[HSE06] bridgmanite (magnesium metasilicate) in Pnma, #62: calculated E_gap = 8.0 eV [lab value: MgSiO3 (enstatite, Pbca): band gap = 8.8 eV (300 K, normal-incidence specular reflectance)]
[HISS+SOC] ZrOSe in P4/nmm: calculated E_gap = 1.5 eV
[HSE06] orthorhombic platinum magnesium oxide (Pt3MgO6) in Cmmm, #65: calculated E_gap = 1.3 eV
[HSE06] cubic ordered Zn0.25Cd0.75O in Pm-3m, #221: calculated E_gap = 0.9 eV [lab value: Zn0.25Cd0.75O (alloy, Fm-3m): optical gap = 2.8 eV]
[HSE12s] TaIr in Cmmm: calculated E_gap = 0.0 eV
[r2SCAN] tetragonal calcium ruthenium nickel silicide (CaRuNiSi2) in I-4m2, #119, in the CaRuPtSi2 lattice: calculated E_gap = 0.0 eV
[BEEF-vdW] rhombohedral scandium indium silver selenide (Sc3In2AgSe8) in R3m, #160 (remark: doubtful: the gap is so narrow that the bands may be crossed or inverted): calculated E_gap = 0.1 eV
[HSE06] β-cristobalite SiO2 in I-42d, +3.6% shear strain between [110] and [001]: calculated E_gap = 7.7 eV [lab value: unstrained SiO2 (amorphous, fused silica): band gap = 9.0 eV (298 K)]
[r2SCAN] trigonal Ba2H3Br in P-3m1, #164: calculated E_gap = 2.7 eV
[HSE06] tetragonal ordered Au2AgZn0.5Cd0.5 in I4/mmm, #139, uniaxial [110] strain of +3%: calculated E_gap = 0.0 eV
[optB88-vdW] 3R-niobium diselenide, uniaxial [11-20] strain of -0.5%: calculated E_gap = 0.0 eV [lab value: unstrained NbSe2 (2H, P63/mmc): band gap = 0 eV (a metal, no gap)]
[DD-r²SCANH] orthorhombic ordered Mg0.5Zn0.5S0.75Te0.25 in Amm2, #38, at 3 GPa: calculated E_gap = 2.7 eV